First-principles data

compound & symmetry & functional & result & experiment \\
\hline
defect chalcopyrite mercury gallium telluride & - & AFQMC on the volume (with the RPA's size correction) & volume by AFQMC 31.68 Å³ per atom; correction by AFQMC to the volume -0.4 %; bulk modulus by AFQMC 35 GPa & - \\
scheelite calcium tungstate & - & AFQMC on the volume (with the RPA's size correction) & volume by AFQMC 12.96 Å³ per atom; correction by AFQMC to the volume 1.4 % & volume = 13.03 Å³/atom (diffraction) \\
rock-salt SrO & Fm-3m & AFQMC on the volume (with the RPA's size correction) & volume by AFQMC 17.06 Å³ per atom; correction by AFQMC to the volume -0.6 %; bulk modulus by AFQMC 94 GPa & volume = 17.19 Å³/atom (298 K, diffraction), bulk modulus = 91 GPa \\